First-principles data

We ran optB88-vdW on Sn3CuBa (space group I4mm, No. 107) and found that its volume is 28.0 A^3/atom.

We ran r2SCAN+D3(BJ) on VN2S6 (space group R3, No. 146) and found that its lowest optical-branch frequency at the BZ center (negative for an imaginary mode) is 119.8 1/cm.

We ran rVV10 on primitive-mixed CuAu SnZnCu2S4 ((001) in-plane biaxial strain of -3.6%) and found that its volume is 20.1 A^3/atom. In experiments on unstrained SnZnCu2S4 (I-4), the volume is 20.02 Å³/atom (293 K, diffraction).

When Heusler AlCo2Ti ((001) in-plane biaxial strain of +1.2%) is calculated with PBEsol, the DOS near EF (about ±0.2 eV) is 0.503 states/eV per atom, the Fermi-surface average of vF is 2.855 10⁵ m/s, the spin polarisation in the vicinity of the Fermi level is 56.90 %, the maximum local spin moment is 0.577 Bohr magnetons, the strain energy per atom is 3.193 meV per atom and the mean biaxial stress (tension positive) is 3.585 GPa. In the lab, unstrained AlCo2Ti (Fm-3m) shows an ordered moment of 0.35 μB (for Co).

We ran HSE06 on Fe2As (space group P4/nmm, No. 129) and found that its magnetic moment per atom is 2.08 μ_B/atom.

When InAg2Y (space group Fm-3m, No. 225) is calculated with PBEsol+SOC, the DOS near EF (about ±0.4 eV) is 0.361 states/eV per atom.

We ran PBEsol on In3Hg2CdSb3O3 (space group Cm, No. 8) and found that its calculated band gap Eg is 0.17 eV.

When SbNO (space group P32, No. 145) is calculated with PBEsol, the lowest optical-branch frequency at the BZ center (negative for an imaginary mode) is 105.3 1/cm.

We ran WC on ordered Ga0.5Al0.5As (space group P21/m, No. 11) (fixed GaAlP2 cell) and found that its calculated minimum direct band gap is 0.323 eV.

When TiPdIn (space group P63/mmc) is calculated with PBEsol, the enthalpy of formation is -0.49 eV per atom.

When Al2Ag2Se3Te (space group C2, No. 5) is calculated with optB86b-vdW, the reciprocal of the direction-averaged inverse hole effective mass is 0.320 m_0.

When LaYTa2O8 (space group C2) is calculated with PBE0-1/3, the compression modulus is 156 GPa.